Calculated properties

Formula, Space group, Case, Functional, Remark, Volume [Å³/atom], lab value
Ru2YP2, #129, -, r2SCAN, -, 16, -
pyrite-type GeN2, -, under biaxial strain of +1% in the (001) plane, MS2, -, 9, -
MoZr4N5, #166, -, MACE-MPA-0 (machine-learned potential), -, 12, -
Na2GeSSe2, #36, -, PET-MAD-S 1.6 (machine-learned potential), -, 27, -
Mn4Co3Pt, P4/mmm, -, LDA, -, 12, -
Pt2Sc2Ge3, #63, -, PET-OMat-S (machine-learned potential), -, 18, -
Zn3BeSe4, #121, -, r2SCAN, -, 21, -
CaAgAs, P63mc, -, N12-SX, -, 22, CaAgAs (P-62m): volume 21.32 Å³/atom (diffraction)
Mn2C, #58, uniaxially strained by +1.6% along [010], MS-PBEl, doubtful, 10, -
Cu2MnZrS4, Fmm2, -, HSE06, -, 21, -
InAu2Fe, #47, uniaxially strained by +1.5% along [100], HSE03, doubtful: it relaxed to a cell whose proportions differ from the given one's by over 8%, 18, -
HfSiCSn, #25, -, PBEsol, -, 18, -
C4F6, #166, -, r2SCAN+D3(BJ), doubtful, 14, -
Mg2Cd2SeTe3, #156, -, SevenNet-l3i5 (machine-learned potential), -, 34, -
CrNiSn, F-43m, -, MS-PBEl, not the ground state; doubtful, 17, -
Mn3CoFe2, #10, -, r2SCAN, not the ground state; doubtful, 10, -